{"compound": "P4S6", "space_group": "P21/m", "method": "r2SCAN+rVV10", "volume [A^3/atom]": 23.6}
{"compound": "Na2BaUF8", "space_group": "P1", "method": "r2SCAN+U", "volume [A^3/atom]": 15.9}
{"compound": "CsCuInBr6", "space_group": "P1", "method": "r2SCAN+rVV10", "volume [A^3/atom]": 31.6}
{"compound": "FrHgSbTe3", "space_group": "P21/m", "method": "r2SCAN+rVV10", "volume [A^3/atom]": 38.6}
{"compound": "Ta12Cr", "space_group": "R-3m", "method": "r²SCAN", "volume [A^3/atom]": 18.1}
{"compound": "Sr2Pb2CuFeO6", "space_group": "Pnc2", "method": "r2SCAN+U", "volume [A^3/atom]": 15.5, "experiment": "volume = 15.34 Å³/atom (diffraction)"}
{"compound": "V4SiAs2", "space_group": "I4/mcm", "method": "r²SCAN", "volume [A^3/atom]": 14.7}
{"compound": "BiF3", "space_group": "Pnma", "method": "r²SCAN", "volume [A^3/atom]": 13.9, "experiment": "BiF3 (Fm-3m): volume = 12.09 Å³/atom (295 K, diffraction)"}
{"compound": "AgHg(SO4)2", "space_group": "C2/m", "method": "r²SCAN", "volume [A^3/atom]": 13.4}
{"compound": "Cs2NpF8", "space_group": "I4/mmm", "method": "r2SCAN+U", "volume [A^3/atom]": 25.3}
{"compound": "ZrFe3B2", "space_group": "P6/mmm", "method": "r²SCAN", "volume [A^3/atom]": 10.7}
{"compound": "LaIn6Bi", "space_group": "Cmmm", "method": "r²SCAN", "volume [A^3/atom]": 28.0}
{"compound": "Y4IrSi3", "space_group": "Pmm2", "method": "r²SCAN", "volume [A^3/atom]": 21.9}
{"compound": "Mg2FeRuAs2", "space_group": "C2/m", "method": "r²SCAN", "volume [A^3/atom]": 16.6}
{"compound": "ScRuAl", "space_group": "I4mm", "method": "r²SCAN", "volume [A^3/atom]": 16.4}
{"compound": "Cs2ThBr6", "space_group": "Fm-3m", "method": "r2SCAN+rVV10", "volume [A^3/atom]": 38.1}
{"compound": "Rh2PdSn", "space_group": "P4/mmm", "method": "r²SCAN", "volume [A^3/atom]": 15.4}
{"compound": "Y6MgIn", "space_group": "P4/mmm", "method": "r²SCAN", "volume [A^3/atom]": 29.9}
{"compound": "TaNb4Mo5", "space_group": "P4/mmm", "method": "r²SCAN", "volume [A^3/atom]": 16.6}
{"compound": "Sr2Ni2Zn3", "space_group": "C2/m", "method": "r²SCAN", "volume [A^3/atom]": 19.9}
{"compound": "Nb6Mo3Mn", "space_group": "P21/m", "method": "r²SCAN", "volume [A^3/atom]": 16.8}
{"compound": "LiAg2IBr6", "space_group": "P1", "method": "r2SCAN+rVV10", "volume [A^3/atom]": 28.7}
{"compound": "K2PmSmTe4", "space_group": "P2/m", "method": "r2SCAN+rVV10", "volume [A^3/atom]": 36.2}
{"compound": "CsCe2AgSe4", "space_group": "Cmcm", "method": "r2SCAN+rVV10", "volume [A^3/atom]": 30.5}
{"compound": "Cs2LiYbI6", "space_group": "Fm-3m", "method": "r2SCAN+rVV10", "volume [A^3/atom]": 41.2}
{"compound": "SrIr2Sn2", "space_group": "P4/nmm", "method": "r²SCAN", "volume [A^3/atom]": 22.2}
{"compound": "Ti5Mo2Rh", "space_group": "Pbam", "method": "r²SCAN", "volume [A^3/atom]": 15.9}
{"compound": "Sr2MgSnS5", "space_group": "Cmc21", "method": "r²SCAN", "volume [A^3/atom]": 24.1}
{"compound": "V4Ga3Al2", "space_group": "C2/m", "method": "r²SCAN", "volume [A^3/atom]": 14.5}
{"compound": "RbCo(SeO4)2", "space_group": "P-1", "method": "r2SCAN+U", "volume [A^3/atom]": 15.3}
{"compound": "ZnTiF6", "space_group": "Fm-3m", "method": "r²SCAN", "volume [A^3/atom]": 14.6}
{"compound": "FeSO4·2H2O", "space_group": "Pccn", "method": "r2SCAN+U", "volume [A^3/atom]": 9.3, "experiment": "volume = 9.17 Å³/atom (293 K, diffraction)"}